Calculated properties

We ran DFT-r2SCAN on tetragonal tin(II) fluoride [P42/mnm, tetragonal] (remark: doubtful: it includes the strain energy of another functional's geometry) and found that its energy relative to the P41212 structure is 163.7 meV/atom. When SnMgO2 [P21/m] is calculated with r2SCAN+D3(BJ), the hole mass (harmonic mean over directions) is 1.151 m_e. When cubic W-Ni-Al compound WNiAl2 [Fm-3m, cubic] is calculated with DFT-PBE, the bulk modulus is 162 GPa. When trigonal niobium aluminum nitride NbAlN [P31m, trigonal] is calculated with MACE-MPA-0 (machine-learned potential), the elastic constant C44 is 69.09 GPa. We ran PBE+D3(BJ) on VHfSSe3 [P3m1] (spins ferromagnetic) and found that its lattice constant a is 3.524 Å, its lattice constant c is 11.72 Å, its density is 6.569 g/cm³ and its mean distance to the nearest neighbour is 2.536 Å. We ran SevenNet-l3i5 (machine-learned potential) on tetragonal ordered Sn0.25Ge0.25Si0.5O2 [I-4m2, tetragonal] and found that its formation energy is -1.93 eV/atom. When tetragonal silver aluminium telluride [I-42d, tetragonal] (+0.8% biaxial strain in the (001) plane) is calculated with DFT-r2SCAN, the hole mass (harmonic mean over directions) is 0.315 m_e. When W2GeSi3 [Cmmm] (-3% uniaxial strain along [100], other dimensions held) is calculated with DFT-PBE, the density of states within about 0.4 eV of the Fermi level is 0.173 states/eV per atom. When cubic vacancy-ordered double perovskite rubidium hexaiodostannate(IV) is calculated with HSE06@PBE, the computed band gap is 0.81 eV. We ran DFT-PBEsol on rhombohedral lithium bismuth sulfide Li3BiS3 [R3c, rhombohedral] (at 20 GPa) and found that its lattice constant a is 9.753 Å, its lattice constant c is 7.102 Å, its density is 5.551 g/cm³, its mean distance to the nearest neighbour is 2.333 Å, its shortest distance from S to its first shell of neighbours is 2.293 Å and its longest distance from S to its first shell of neighbours is 2.573 Å. We ran DFT-r2SCAN on B3 aluminium phosphide (+0.75% biaxial strain in the (001) plane) and found that its energy relative to the unstrained cell is 0.862 meV/atom and its mean in-plane stress, positive in tension is 1.013 GPa. We ran rSCAN on tetragonal Ru-Co-Ni compound Ru2CoNi [P4/mmm, tetragonal] (remark: doubtful) and found that its mean Fermi velocity is 3.919 10⁵ m/s. When monoclinic ordered ZrS1.25Se0.75 [Pm, monoclinic] is calculated with optB88-vdW, the formation energy is -1.55 eV/atom. When monoclinic zirconium oxide is calculated with DFT-PBEsol, the bulk modulus is 182 GPa. When it is measured, the bulk modulus is 159 GPa (powder, 298 K, synchrotron X-ray diffraction under hydrostatic pressure). We ran Buckingham (force field) on rutile titania and found that its energy relative to the C2/m structure is -154.3 meV/atom. When fluorite-type nickel disilicide (-0.75% biaxial strain in the (001) plane) is calculated with MACE-MPA-0 (machine-learned potential), the volume is 13.4 Å³/atom. As measured, unstrained NiSi2 (Fm-3m) has a volume of 13.17 Å³/atom (diffraction). When orthorhombic strontium manganese oxide Sr2Mn2O5 [Pbam, orthorhombic] (spins alternating (100) planes) is calculated with PBE0, the computed band gap is 3.14 eV. We ran MACE-MPA-0 (machine-learned potential) on Pt2In3Ga [P-4m2] (+2% uniaxial strain along [100]) and found that its energy relative to the unstrained cell is 1.963 meV/atom and its uniaxial stress, positive in tension is 1.500 GPa. When PtPdTeSe3 [Pc] is calculated with DFT (LDA), the computed band gap is 0.00 eV. We ran DFT-HSE06 on orthorhombic Mg3 Se1 Te2 [Imm2, orthorhombic] and found that its computed smallest direct gap is 3.052 eV. We ran PET-OMat-S (machine-learned potential) on tetragonal ordered Ga0.875Al0.125P [P-4m2, tetragonal] and found that its formation energy is -0.45 eV/atom. When trigonal ordered W0.5Mo0.5S0.5Se1.5 [P3m1, trigonal] (+1% biaxial strain in the (0001) plane) is calculated with PBE+D3(BJ), the lattice constant a is 3.278 Å, the lattice constant c is 12.55 Å, the density is 7.802 g/cm³, the mean distance to the nearest neighbour is 2.496 Å, the shortest distance from Se to its first shell of neighbours is 2.526 Å and the longest distance from Se to its first shell of neighbours is 2.543 Å. When Ag2Se [I4/mmm] (-0.5% biaxial strain in the (001) plane) is calculated with DFT-PBE (remark: without LO-TO splitting), the highest zone-center phonon frequency is 69 cm-1. We ran GFN1-xTB (tight binding) on CuPt-ordered Ga0.5Al0.5As and found that its volume is 24.4 Å³/atom. We ran DFT (LDA) on rhombohedral hafnium niobium silicide Hf3Nb3Si2 [R32, rhombohedral] and found that its density of states within about 0.2 eV of the Fermi level is 1.236 states/eV per atom. We ran MACE-MPA-0 (machine-learned potential) on Li2FeO2 [P-3m1] and found that its elastic constant C11 is 178.5 GPa, its elastic constant C12 is 126.0 GPa, its elastic constant C13 is 84.77 GPa, its elastic constant C33 is 191.3 GPa and its elastic constant C44 is 30.42 GPa. We ran DFT-PBE on orthorhombic tungsten tantalum oxide WTa3O8 [Cmmm, orthorhombic] (+3% biaxial strain in the (001) plane, other dimensions held) and found that its mean distance to the nearest neighbour is 2.077 Å, its shortest distance from Ta to its first shell of neighbours is 2.087 Å and its longest distance from Ta to its first shell of neighbours is 2.124 Å. When monoclinic silver diphosphide [P21/c, monoclinic] (+4.5% shear strain between [001] and [010]) is calculated with PW91 (remark: without LO-TO splitting), the highest zone-center phonon frequency is 457 cm-1. We ran DFT-r2SCAN on trigonal C1 Ge2 Nb1 Si2 [P3m1, trigonal] and found that its density of states within about 0.2 eV of the Fermi level is 0.351 states/eV per atom. When rhombohedral Fe-Co compound Fe4Co3 [R-3m, rhombohedral] (at 2.5 GPa) is calculated with DFT-PBE, the net magnetic moment is 2.15 μB/atom. When 8H-carborundum (+0.75% biaxial strain in the (0001) plane) is calculated with DFT-PBE, the hole mass (harmonic mean over directions) is 0.612 m_e, the energy relative to the unstrained cell is 1.681 meV/atom and the mean in-plane stress, positive in tension is 4.196 GPa. Measurements on unstrained SiC (4H, P63mc) find a hole mass of 1 m_e (300 K). We ran DFT-PBE on hexagonal aluminium diboride [P6/mmm, hexagonal] (-1.5% biaxial strain in the (0001) plane) (remark: without LO-TO splitting) and found that its highest zone-center phonon frequency is 1037 cm-1. In the lab, unstrained AlB2 (hexagonal AlB2-type, P6/mmm) shows a highest zone-centre phonon of 980 cm⁻¹ (Raman scattering).